Sr2MoO4 (Immm, no. 71) was studied in HSE06 hybrid DFT, where its largest sphere-integrated Mo moment magnitude equals 0.93 μB. Nb9MoO25 (C2, no. 5) was studied in HSE06 hybrid DFT, where its largest sphere-integrated Nb moment magnitude equals 0.17 μB. Within HSE06 hybrid DFT, betaI-lithium cobalt orthosilicate is found to have a largest sphere-integrated Co moment magnitude of 2.51 μB. Within HSE06 hybrid DFT, Pb4MnSb3O13 (Cm, no. 8) is found to have a largest sphere-integrated Mn moment magnitude of 3.40 μB. Y2MgVO6 (C2/m, no. 12) was studied in HSE06 hybrid DFT, where its largest sphere-integrated V moment magnitude equals 0.78 μB. Cs3PbMn2Cl9 (P-3m1, no. 164) was studied in HSE06 hybrid DFT, where its largest sphere-integrated Mn moment magnitude equals 4.47 μB. Na2Ba6Mn2Ta2O17 (P-3m1, no. 164) was studied in HSE06 hybrid DFT, where its largest sphere-integrated Mn moment magnitude equals 1.55 μB. Within HSE06 hybrid DFT, Ni(NO3)2·4H2O (P-1, no. 2) is found to have a largest sphere-integrated Ni moment magnitude of 1.75 μB. Fr2RbMnO4 (Imm2) was studied in HSE06 hybrid DFT, where its largest sphere-integrated Mn moment magnitude equals 1.58 μB. MgMnO(AsO4) (P212121, no. 19) was studied in HSE06 hybrid DFT, where its largest sphere-integrated Mn moment magnitude equals 3.30 μB. CuMn5(PO4)6 (P1, no. 1) was studied in HSE06 hybrid DFT, where its largest sphere-integrated Mn moment magnitude equals 4.26 μB and its largest sphere-integrated Cu moment magnitude equals 1.17 μB. Within HSE06 hybrid DFT, RbCrSn2Cl8 (P-1, no. 2) is found to have a largest sphere-integrated Cr moment magnitude of 2.75 μB. Within HSE06 hybrid DFT, K3Co2Cl8 (P-1, no. 2) is found to have a largest sphere-integrated Co moment magnitude of 2.77 μB and a largest sphere-integrated Cl moment magnitude of 0.11 μB. Within HSE06 hybrid DFT, clinopyroxene CaFeGe2O6 is found to have a largest sphere-integrated Fe moment magnitude of 3.49 μB. As measured, it has an ordered moment of 4.4 μB (for Fe, 4 K, neutron powder diffraction). Within HSE06 hybrid DFT, Fe2PtCl8 (C2/m) is found to have a largest sphere-integrated Fe moment magnitude of 3.88 μB and a largest sphere-integrated Cl moment magnitude of 0.18 μB. Within HSE06 hybrid DFT, ZnCrF5 (P21/c, no. 14) is found to have a largest sphere-integrated Cr moment magnitude of 2.40 μB. Within HSE06 hybrid DFT, AlCrTiO6 (P42nm, no. 102) is found to have a largest sphere-integrated Cr moment magnitude of 1.06 μB. RbCo2SbCl8 (R-3) was studied in HSE06 hybrid DFT, where its largest sphere-integrated Co moment magnitude equals 2.56 μB. CrSiO2 (P2/c, no. 13) was studied in HSE06 hybrid DFT, where its largest sphere-integrated Cr moment magnitude equals 2.42 μB. SrIrCl6 (C2/c, no. 15) was studied in HSE06 hybrid DFT, where its largest sphere-integrated Ir moment magnitude equals 0.57 μB. Within HSE06 hybrid DFT, MnFe2Br8 (C2/m, no. 12) is found to have a largest sphere-integrated Mn moment magnitude of 4.52 μB, a largest sphere-integrated Fe moment magnitude of 3.88 μB and a largest sphere-integrated Br moment magnitude of 0.18 μB. Eu2CrO3 (Immm, no. 71) was studied in HSE06 hybrid DFT, where its largest sphere-integrated Eu moment magnitude equals 6.66 μB and its largest sphere-integrated Cr moment magnitude equals 2.73 μB. C11H8N3NiS4 (P-1) was studied in HSE06 hybrid DFT, where its largest sphere-integrated Ni moment magnitude equals 0.34 μB. Within HSE06 hybrid DFT, Ba4Fe2WMoO12 (C2, no. 5) is found to have a largest sphere-integrated Fe moment magnitude of 3.49 μB. RbLiCoO3 (Cmcm, no. 63) was studied in HSE06 hybrid DFT, where its largest sphere-integrated Co moment magnitude equals 2.11 μB and its largest sphere-integrated O moment magnitude equals 0.52 μB. CeIrSb (Pnma, no. 62) was studied in HSE06 hybrid DFT, where its largest sphere-integrated Ce moment magnitude equals 0.97 μB. Within HSE06 hybrid DFT, TlFeW2O8 (P-3m1, no. 164) is found to have a largest sphere-integrated Fe moment magnitude of 4.10 μB. AgCrI4 (C2/m, no. 12) was studied in HSE06 hybrid DFT, where its largest sphere-integrated Cr moment magnitude equals 3.25 μB and its largest sphere-integrated I moment magnitude equals 0.11 μB. Within HSE06 hybrid DFT, RaLuFe4O7 (P1, no. 1) is found to have a largest sphere-integrated Fe moment magnitude of 3.77 μB and a largest sphere-integrated O moment magnitude of 0.21 μB. KHg2PdF8 (P-1, no. 2) was studied in HSE06 hybrid DFT, where its largest sphere-integrated Pd moment magnitude equals 0.64 μB. NiI3 (R-3, no. 148) was studied in HSE06 hybrid DFT, where its largest sphere-integrated Ni moment magnitude equals 1.44 μB. Within HSE06 hybrid DFT, Rb3NaCr2Cl9 (P-3m1, no. 164) is found to have a largest sphere-integrated Cr moment magnitude of 3.12 μB.